Simulation summary

HISS run on VZr2Ta2N5 (No. 187) finished: calculated VBM–CBM gap = 0.00 eV
HSE06 hybrid DFT run on Ca2SeH2 (No. 139), on the lattice of Sr2SeH2 finished: calculated VBM–CBM gap = 2.60 eV
r2SCAN meta-GGA run on ordered NaLiS0.5Se0.5 (No. 99) finished: calculated VBM–CBM gap = 3.52 eV
HLE17 run on WPbBaO6 (No. 149) finished: calculated VBM–CBM gap = 1.65 eV
MS0 run on Nb6As5P (No. 189), on the lattice of Mo6As5P finished: calculated VBM–CBM gap = 0.00 eV
TPSSh run on MgCu2SiTe4 (I-42m) finished: calculated VBM–CBM gap = 1.40 eV
r²SCAN+SOC run on ordered Ga0.25Al0.75Sb (No. 25) finished: calculated VBM–CBM gap = 0.87 eV
DD-RSH-CAM run on ordered Cd0.25Zn0.75S0.5Se0.5 (No. 38), on the lattice of MgZn3S2Se2 finished: calculated VBM–CBM gap = 2.88 eV
HSE06 hybrid DFT run on CuPtCaGe2 (No. 119) finished: calculated VBM–CBM gap = 0.00 eV
r2SCAN meta-GGA run on tetragonal GaAgS2 (remark: doubtful: two programs disagree under PBEsol) finished: calculated VBM–CBM gap = 1.54 eV; vs observed: band gap = 2.58 eV
HISS run on SrSi2-type BaSi2, -1% biaxial strain in the (111) plane finished: calculated VBM–CBM gap = 0.49 eV; vs observed: unstrained BaSi2 (orthorhombic, BaSi2 type, Pnma): band gap = 1.3 eV (300 K, indirect; one of two listed values)
HSEsol run on corundum-type Ga2O3 finished: calculated VBM–CBM gap = 4.55 eV; vs observed: band gap = 5.1 eV (α, corundum)
HISS run on PtNi3Co2Sc6 (No. 107) finished: calculated VBM–CBM gap = 0.00 eV
HISS run on Ba4GeP (P4/mmm) finished: calculated VBM–CBM gap = 0.00 eV
M06-2X run on Be2PN3 (No. 36) finished: calculated VBM–CBM gap = 9.21 eV
PBEsol+SOC run on Ga2Mn2La (No. 139) (remark: not the ground state) finished: calculated VBM–CBM gap = 0.00 eV